Compound	Theory	Volume [A^3/atom]	expt.
α-Ti	GGA-PBEsol	16.6	volume 17.66 Å³/atom (diffraction)
body-centered cubic Nb	r²SCAN	18.0	volume 18.07 Å³/atom (diffraction)